DFT results

- rhombohedral HfPbO3 in #160: r2SCAN static ε_r 53; vs experimental value: HfPbO3 (Pbam): static permittivity 90 (powder)
- Ti2CN in R-3m, element: Ti: PBEsol, harmonic softest optical mode frequency at q = 0 in GGA-PBEsol (negative if unstable) 234 cm^-1, highest zone-centre vibrational frequency in PBEsol neglecting LO–TO splitting 712 cm^-1, lowest phonon frequency at cell-doubling q-points (PBEsol, negative if imaginary) 162 cm^-1, PBEsol frequency of the most unstable phonon mode (negative, or 0 if no mode is unstable) 0 cm^-1, highest phonon frequency calculated with PBEsol 712 cm^-1, ⟨ω_ph⟩ from PBEsol 428 cm^-1
- rhombohedral SnMgAc2O6 in #148: r²SCAN, averaged at 300 K average hole effective mass 1.76 m0
- tetragonal In2PdMg2 in #123: r2SCAN net magnetic moment μ 0.0 μB/atom
- cubic BeZn3Li4N4 in #215: HSE06 net magnetic moment μ 0.0 μB/atom
- trigonal Ga4Mg3Se4S5 in #164: DD-r²SCANH with spin-orbit coupling minimum direct energy gap less the fundamental gap with the dielectric-dependent hybrid DD-r²SCANH 0.00 eV
- half-Heusler BiPdSc, element: Pd: r²SCAN, with a core hole average Pd 3d5/2 binding energy (core-hole method) 337.40 eV, largest Pd 3d5/2 core-level shift between any two sites 0.00 eV
- MgCoH3 in Pm-3m: r2SCAN highest zone-centre vibrational wavenumber excluding the longitudinal-optical (LO) shift 1709 cm^-1, minimum optical vibrational frequency 171 cm^-1, frequency of H vibrating in phase with its periodic images 1113 cm^-1
- tetragonal PbLiSCl in #123: r2SCAN ΔE_f -1.2 eV atom⁻¹
- rhombohedral CsAsF6 in #148: r2SCAN ΔE_f -2.7 eV atom⁻¹
- KCdP in P4/nmm: r²SCAN+rVV10 with independent particles and HSE06's gap, where absorption reaches 1 per μm (remark: by direct transitions alone, 0.07 eV above the indirect gap) photon energy at which the absorption coefficient reaches 1 μm⁻¹ 1.40 eV
- orthorhombic NbO2I in #62: r²SCAN+D4 cell volume per atom 20 Å³ per atom
- CsKHfCl6 in P63mc: r2SCAN calculated bandgap 4.6 eV
- Mg6HfO8 in Fm-3m: r2SCAN (remark: without LO-TO splitting) highest Γ-point phonon frequency 698 cm^-1
- ZrSe2 in R-3m: HSE06+D3 cell volume per atom 25 Å³ per atom
- SrB2S4 in I422, temperature: 300: Boltzmann equation in r²SCAN orientation-averaged phonon thermal conductivity at room temperature from r²SCAN Boltzmann transport calculations 9.76 W/mK